Simulation summary

[r²SCAN] corundum-type Mg4Ta2O9 (remark: the highest of several in any direction): ωLO(q → 0) = 809 1/cm
[r²SCAN+D4] orthorhombic lanthanum indium oxide (space group Pnma, #62): atomic volume = 14.0 A^3/atom; vs expt.: volume 13.97 Å³/atom (295 K, diffraction)